compound & space group & method & remark & calculated band gap E$_{g}$ [eV] & observed \\
\hline
Mn$_{2}$Ni$_{6}$PbTe$_{3}$O$_{18}$ & #176 & r2SCAN+U & - & 2.65 & - \\
TTCP (Ca$_{4}$O$_{9}$P$_{2}$) & - & HSE06 hybrid DFT & - & 6.19 & - \\
CdZnPb2Sb4 & I-4 & r2SCAN+rVV10 & - & 0.00 & - \\
RuMg$_{3}$La & #11 & r2SCAN meta-GGA & - & 0.00 & - \\
Al$_{2}$Ag$_{2}$Se$_{3}$S & #5 & DD-RSH-CAM with spin-orbit coupling & - & 3.08 & - \\
ErRhGe & Pnma & r2SCAN meta-GGA & 4f levels left out & 0.00 & - \\
RhBaKH$_{6}$ & #216 & evGW0 & - & 5.16 & - \\
W$_{7}$CrBa$_{24}$O$_{48}$ & #225 & HSE06 hybrid DFT & - & 2.40 & - \\
SnZnSbP & #9 & an optimally tuned hybrid with spin-orbit coupling & - & 0.82 & - \\
Mg$_{2}$CsP$_{3}$O$_{10}$ & #60 & DD-r2SCANH with spin-orbit coupling & - & 9.56 & - \\
TcIn$_{17}$Se$_{27}$ & #1 & r2SCAN+rVV10 & - & 0.27 & - \\
La3Au9In2 & Immm & r2SCAN meta-GGA & - & 0.00 & - \\
Cu8Ge & I4/mmm & r2SCAN meta-GGA & - & 0.00 & - \\
LaKSiSe$_{4}$ & #4 & HSE06 hybrid DFT & - & 3.10 & - \\
TiIn$_{8}$Si$_{7}$O$_{28}$ & #8 & r2SCANh & - & 4.54 & - \\
CdCu$_{2}$SiSe$_{2}$S$_{2}$ & #5 & HSE06 hybrid DFT & - & 1.90 & - \\
NASICON-type NaTi$_{2}$As$_{3}$O$_{12}$ & - & DD-r2SCANH with spin-orbit coupling & - & 5.63 & - \\
Cd$_{2}$Mg$_{2}$Te$_{3}$Se & #5 & G0W0 with spin-orbit coupling & - & 2.62 & - \\
UTl$_{3}$F$_{7}$ & #8 & HSE06 hybrid DFT & - & 3.27 & - \\
Sr17Cu18AgP18 & C2 & HSE06 hybrid DFT & - & 0.00 & - \\
W$_{5}$Nb$_{3}$ & #166 & r2SCAN meta-GGA & - & 0.00 & - \\
In3AsO7 & Cmcm & HSE06 hybrid DFT & - & 2.57 & - \\
SrZrO3 & R3m & DD-RSH-CAM with spin-orbit coupling & - & 6.25 & - \\
HgXe$_{7}$I$_{8}$F$_{56}$ & #12 & r2SCAN+rVV10 & - & 3.64 & - \\
M-TaHoO$_{4}$ & - & HSE06 hybrid DFT & 4f levels left out & 5.72 & - \\
Y6RhAg5 & Cmmm & r2SCAN meta-GGA & - & 0.00 & - \\
Zn$_{2}$GeTe$_{4}$ & #121 & G0W0 with spin-orbit coupling & - & 1.13 & - \\
MgBaF$_{4}$ & #36 & HSE06 hybrid DFT & - & 9.16 & optical gap = 9.5 eV (absorption onset from transmission and excitation spectra) \\
LiGe$_{3}$AsTe$_{5}$ & #160 & r2SCAN+rVV10 & - & 0.67 & - \\
scheelite-type MoBaO$_{4}$ & - & r2SCAN meta-GGA & - & 4.49 & optical gap = 4.47 eV (scheelite, powder, ball-milled 30 min at 850 rpm, crystallite size 27 nm, UV-Vis absorption) \\
Sr$_{3}$P$_{2}$O$_{8}$ & #15 & HSE06 hybrid DFT & - & 6.76 & - \\
V$_{3}$YO$_{9}$ & #20 & DD-r2SCANH with spin-orbit coupling & - & 5.00 & - \\